| compound | symmetry | case | theory | result | experiment |
|---|---|---|---|---|---|
| bismuth thiochloride | P3m1 | - | G0W0 with spin-orbit coupling | theoretical band gap 1.86 eV | BiSCl (Pnma): band gap = 1.9 eV (powder) |
| Mg2As2O7 | C2 | no spin | r²SCAN | density 3.97 g/cm3; atomisation energy per atom 4.69 eV/atom | Mg2As2O7 (thortveitite type, C2/m): density = 4.004 g/cm³ (X-ray density) |
| Cs2GeBrCl3 | Imm2 | - | r2SCAN+rVV10 | density 3.54 g/cm3; energy above the lowest-energy combination of other phases 34 meV per atom; atomisation energy per atom 3.27 eV/atom | - |
| lithium aluminum ditelluride | Pna2_1 | - | r²SCAN | theoretical band gap 2.79 eV | - |